First-principles data

Compound, Space group, Case, Functional, Remark, Result, measured
tetragonal Mg2Cu(211) surface, I4/mcm, slab: large, the study of adsorption in BEEF-vdW (on RPBE's structures), -, BEEF-vdW ensemble uncertainty in the H adsorption energy 0.07 eV, -
tetragonal Be2PoTe, I-42d, -, r2SCAN, -, density ρ 6.16 g/cm³; energy relative to competing phases 3 meV per atom; E_coh per atom 3.30 eV atom⁻¹, -
KTaN2, P4/nmm, -, HSE06, -, theoretical bandgap energy 1.04 eV, "KTaN2 (Pbca): band gap = 2.5 eV (powder, diffuse reflectance)"
orthorhombic TiPd5In4(010) surface, Cmmm, slab: large, r2SCAN, -, oxygen adsorption energy calculated with the r²SCAN functional 1.11 eV; r2SCAN Ead(CO) -0.66 eV; atomic oxygen adsorption energy minus CO adsorption energy from the r²SCAN meta-GGA 1.77 eV, -
orthorhombic Cs2CuAu2(010) surface, Cmce, -, r2SCAN+rVV10, -, E_surf 0.19 J/m2, -
orthorhombic CoMnO2, Pna21, -, r2SCAN+U, -, maximum local magnetic moment 4.01 μB; magnetic polarization J 0.46 T; energy by which FM order is favored over the best competing order -111 meV per magnetic atom, -
monoclinic GeSi17C18, Pm, -, HSE06+D3, -, net spin moment 0.00 μB/atom, -
orthorhombic CsCdScSe3, Cmcm, As_Se, "r2SCAN, against HSE06's band edges", -, depth of the donor charge transition level from the CBM 1.79 eV; acceptor ionization energy 1.01 eV; energy separation between the deepest defect level and the nearest band edge 1.01 eV; defect-related photoluminescence (PL) peak energy 0.88 eV; classical capture barrier 0.25 eV, -
Mg2CdP2, I-42d, -, r2SCAN, -, density ρ 3.28 g/cm³; energy relative to competing phases 85 meV per atom; E_coh per atom 2.77 eV atom⁻¹, -
wurtzite GaAs, P63mc, Zn on Ga's site, a hydrogen-like model (on r2SCAN's band mass), a hydrogen-like estimate, acceptor ionization energy 0.04 eV; energy separation between the deepest defect level and the nearest band edge 0.04 eV, -
Li3In7P8, I-4m2, (101) surface, r2SCAN+rVV10, may be polar, E_surf 0.80 J/m2, -
cubic PtCu3, I4132, -, r2SCAN, -, net spin moment 0.00 μB/atom, -